Computed values

Task: estimate the HSE06@PBE result for InGa$_3$Al$_2$P$_6$ in Cm ((100) biaxial strain, ε = +0.8%).
Answer: theoretical smallest direct gap 2.133 eV

Q: What does PBE0@PBE give for ordered Sn$_{0.5}$Si$_{0.5}$O$_2$ in Cmmm (uniaxial [100] strain of +1.6%, laterally clamped)?
A: The theoretical smallest direct gap is 4.515 eV.

Q: What does PBEsol+D3 give for GaP in F-43m (on the lattice of InP) (remark: doubtful: the gap is so narrow that the bands may be crossed or inverted)?
A: The theoretical smallest direct gap is 0.062 eV.
In the lab, unstrained GaP (phase not stated) shows a smallest direct gap of 2.77 eV (4 K).

Q: What does HSE06@PBE give for rhombohedral BiAlO$_3$ ((0001) biaxial strain, ε = -3%)?
A: The theoretical smallest direct gap is 3.982 eV.

Task: estimate the PBE result for PbTiO$_3$ in R3m (using the BaTiO$_3$ cell parameters).
Answer: theoretical smallest direct gap 2.623 eV

Q: What does GLLB-SC give for β-Mg$_2$P$_2$O$_7$ in C2/m ((001) biaxial strain, ε = +1.6%)?
A: The theoretical smallest direct gap is 9.453 eV.

Task: estimate the r²SCAN result for ordered Hg$_{0.5}$Zn$_{0.5}$Te in P3m1 ((0001) biaxial strain, ε = -1.5%).
Answer: theoretical smallest direct gap 0.258 eV

Q: What does GLLB-SC give for beta-GaSe in P63/mmc (-1% biaxial strain in the (0001) plane)?
A: The theoretical smallest direct gap is 1.898 eV.
When unstrained GaSe (P63/mmc) is measured, the smallest direct gap is 1.97 eV (powder, diffuse reflectance).